AgInOS (P3m1)
functional: PBE+D3(BJ)
remark: doubtful: it includes the strain energy of another functional's geometry
E<sub>f</sub>: -0.53 eV/atom

HfZrO4 (P-4m2), +3% shear strain between [001] and [110]
functional: MACE-MPA-0+D3(BJ) (machine-learned potential)
remark: without LO-TO splitting
top zone-centre optical mode: 643 1/cm

quartz (SiO<sub>2</sub>) (P3<sub>1</sub>21, No. 152), -1% biaxial strain in the (0001) plane
functional: DFT-PBE
remark: without LO-TO splitting
top zone-centre optical mode: 1126 1/cm
lab value: unstrained SiO2 (P3221): highest zone-centre phonon 1157 cm⁻¹ (1.5 K, infrared reflectivity fit)

Pt<sub>3</sub>Cu (Pmmm, No. 47), at 7.5 GPa
functional: DFT-PBE
remark: without LO-TO splitting
top zone-centre optical mode: 208 1/cm

Ge2SSe (Pm)
functional: r2SCAN+rVV10
lattice parameter along the a axis: 4.489 Å
b: 7.414 Å
c: 10.81 Å
D<sub>calc</sub>: 4.730 g/cm3
mean nearest-neighbour (NN) spacing: 2.465 Å
conventional unit cell angle β: 90.21 degrees

PbReS<sub>2</sub>Se<sub>2</sub> (P3m1, No. 156), at 6 GPa
functional: rev-vdW-DF2
lattice parameter along the a axis: 3.532 Å
c: 11.08 Å
D<sub>calc</sub>: 8.539 g/cm3
mean nearest-neighbour (NN) spacing: 2.574 Å
shortest S nearest-neighbour distance: 2.397 Å
longest S–neighbour distance in the first coordination sphere: 2.644 Å

ordered Hf<sub>0.5</sub>Ti<sub>0.5</sub>O<sub>2</sub> (C2/m, No. 12), -1.5% uniaxial strain along [010]
functional: DFT-PBEsol
longest Ti–neighbour distance in the first coordination sphere: 2.139 Å
⟨ε<sub>⊥</sub>⟩: 0.497 %

Eu<sub>2</sub>SmGa<sub>11</sub> (C2/m, No. 12)
functional: PBE+U
volume: 20.7 Å3/atom

ZnCdW<sub>2</sub>O<sub>6</sub> (R32, No. 155)
functional: DFT-PBEsol
lattice parameter along the a axis: 5.534 Å
c: 12.51 Å
D<sub>calc</sub>: 9.628 g/cm3
mean nearest-neighbour (NN) spacing: 2.028 Å
shortest Zn nearest-neighbour distance: 2.075 Å
longest Zn–neighbour distance in the first coordination sphere: 2.075 Å

CsRbClI (R3m)
functional: DFT (LDA)
m<sub>h</sub>* (harmonic average over directions): 1.341 m_e

ordered HgS<sub>0.6</sub>Se<sub>0.4</sub> (R3m, No. 160)
functional: DFT (LDA)
E<sub>f</sub>: -0.30 eV/atom

B2 ScRu
functional: WC
volume: 15.9 Å3/atom
lab value: volume 16.43 Å³/atom (diffraction)